DFT results

At the DFT-PBEsol level, silver gallium oxide (Pna2₁, No. 33) (+0.5% biaxial strain parallel to (100)) shows an optical reflectivity at a wavelength of 589 nm of 15.78 %, a refractive index n (λ = 589 nm) of 2.236, an extinction coefficient k at 589 nm of 0.385, a refractive index n (λ = 193 nm) of 1.900 and an extinction coefficient k at 193 nm of 0.746. According to DFT-PBEsol, CsBiSSe (R3m, No. 160) (remark: without LO-TO splitting) has a highest optical phonon frequency at Γ of 219 cm-1. According to DFT (r2SCAN), VNiAs (Pnma, No. 62) (+3% [100] uniaxial strain) has a density of electronic states g(E) within roughly 0.4 eV on either side of the Fermi level of 0.597 states/eV per atom, an E_strain of 5.575 meV per atom and a tension-positive uniaxial stress of 4.805 GPa. According to RS-DDH, Li₂Sc₂SiS₆ (Cc, No. 9) has a calculated minimum direct energy gap of 4.245 eV. At the DFT-PBEsol level, Nb₃W₂Mo₃ (Immm, No. 71) (+1% biaxial strain parallel to (001)) shows a volume of 16.3 Å3/atom. At the DFT-PBEsol level, Hf3Cr2C2N3 (I4mm) shows a magnetic moment per atom of 0.48 μB/atom. At the DFT (r2SCAN) level, NiPt₅Cu₄ (P4/mmm, No. 123) shows a density of electronic states g(E) within roughly 0.2 eV on either side of the Fermi level of 0.794 states/eV per atom, a spin polarization around the Fermi energy of -23.28 %, a G_Hill of 73.85 GPa, a VRH-averaged elastic modulus E of 199.1 GPa, an elastic stiffness c11 of 341.2 GPa and an elastic stiffness c12 of 150.3 GPa. At the MN15-L level, Ca₂NiO₃Br (P4/nmm, No. 129) shows a magnetic moment per atom of 0.14 μB/atom. At the DFT-PBEsol level, CsKPdSe₂ (Imm2, No. 44) shows an E_form of -0.89 eV/atom. At the DFT (r2SCAN) level, BaZn2Si (Cmcm) shows a density of electronic states g(E) within roughly 0.2 eV on either side of the Fermi level of 0.278 states/eV per atom, a G_Hill of 30.92 GPa, a VRH-averaged elastic modulus E of 76.90 GPa, a relative energy E_rel (reference: R3m structure) of -33.51 meV per atom, a Poisson's ratio (Voigt–Reuss–Hill average) of 0.244 and a longitudinal sound speed in the polycrystalline material of 4.123 km s⁻¹. At the DFT (r2SCAN) level, NiCuIn₂ (P6̄m2, No. 187) shows an E_form of 0.15 eV/atom. According to r2SCAN+D3(BJ), H3Te2 (P1) (remark: without LO-TO splitting) has a highest optical phonon frequency at Γ of 2097 cm-1. According to rVV10, CO2 (P42/mnm) (at 2 GPa) has a calculated bandgap energy of 6.29 eV. According to PET-OMat-S (machine-learned potential), HgZnSe₂ (P6₃mc, No. 186) has a bulk elastic modulus of 47 GPa. According to hybrid DFT (HSE06), Pt₇Cu (Fm3̄m, No. 225) (+1% biaxial strain parallel to (001)) has a density of electronic states g(E) within roughly 0.2 eV on either side of the Fermi level of 0.673 states/eV per atom. According to r2SCAN-L, LiZrCoSi (F4̄3m, No. 216) has a CBM effective mass of 2.00 m_e. According to rev-vdW-DF2, NaRhAs (P2₁3, No. 198) (remark: doubtful: it includes the strain energy of another functional's geometry) has an E_form of -0.22 eV/atom. At the SevenNet-0 (machine-learned potential) level, Pt₂Cu₃Au₃ (Pm, No. 6) (ordered Pm structure with 33% unlike-atom pairs) shows a volume of 15.3 Å3/atom. According to r2SCAN-L, tetrataenite (FeNi) (+2.4% [001] uniaxial strain) has a magnetic moment per atom of 1.65 μB/atom. Measurements on unstrained Fe0.5Ni0.5 (alloy, Fm-3m) find a saturation moment per atom of 1.69 μB (experimental value quoted from Swartzendruber et al.). According to DFT (r2SCAN), InGa₂Al₃As₆ (P3m1, No. 156) has a CBM effective mass of 0.16 m_e. At the DFT (r2SCAN) level, Ti₃Ni₄Ge₄ (Immm, No. 71) (-1% biaxial strain parallel to (001)) shows a density of electronic states g(E) within roughly 0.4 eV on either side of the Fermi level of 0.545 states/eV per atom, an E_strain of 3.100 meV per atom and a mean biaxial stress (tension positive) of -3.360 GPa. At the DFT-PBEsol level, potassium pentasulfide (C2/m, No. 12) shows a hole conductivity effective mass (directional harmonic mean) of 0.560 m_e, a G_Hill of 12.39 GPa, a VRH-averaged elastic modulus E of 31.20 GPa, a Poisson's ratio (Voigt–Reuss–Hill average) of 0.259 and a longitudinal sound speed in the polycrystalline material of 4.028 km s⁻¹. At the mBEEF level, SbSe₂ (P3̄m1, No. 164) (remark: doubtful: it includes the strain energy of another functional's geometry) shows a relative energy E_rel (reference: C2/m structure) of 69.37 meV per atom. According to hybrid DFT (HSE06), LiSc₂OsO₆ (P2₁/c, No. 14) ((001) plane strained biaxially by +1.5%, remaining dimensions unchanged) has a magnetic moment per atom of 0.30 μB/atom. According to r2SCAN+SOC, molybdenum trifluoride (Pm3̄m, No. 221) has a magnetic moment per atom of 0.75 μB/atom. At the r2SCAN+D3(BJ) level, C6H3F3 (C2/c) shows a volume of 10.4 Å3/atom. As measured, it has a volume of 11.65 Å³/atom (233 K, diffraction). At the DFT (r2SCAN) level, layered perovskite calcium pyroniobate (P2₁, No. 4) shows a static relative permittivity of 36.1. Experimentally, it has a static permittivity of 45 (298 K, approximate, at 50 MHz). At the DFT (r2SCAN) level, MoCo₃Si₄ (R3, No. 146) (+1.5% biaxial strain parallel to (101̄0)) shows a density of electronic states g(E) within roughly 0.2 eV on either side of the Fermi level of 0.700 states/eV per atom, an E_strain of 5.953 meV per atom and a mean biaxial stress (tension positive) of 5.383 GPa. At the PBEsol+D3(BJ)-ATM level, Nb₂Se₃ (P2₁/m, No. 11) (+2.4% biaxial strain parallel to (100)) shows a density of electronic states g(E) within roughly 0.2 eV on either side of the Fermi level of 0.480 states/eV per atom, an E_strain of 11.80 meV per atom and a mean biaxial stress (tension positive) of 3.988 GPa. According to TASK, NaAgZnSnS₄ (I4̄, No. 82) (+3% biaxial strain parallel to (100)) has a calculated minimum direct energy gap of 2.078 eV. At the DFT-PBEsol level, K₂HgSiSe₄ (I4̄2m, No. 121) shows an E_form of -0.76 eV/atom. At the DFT-PBEsol level, TaNbS₅ (Immm, No. 71) shows a density of electronic states g(E) within roughly 0.4 eV on either side of the Fermi level of 0.522 states/eV per atom.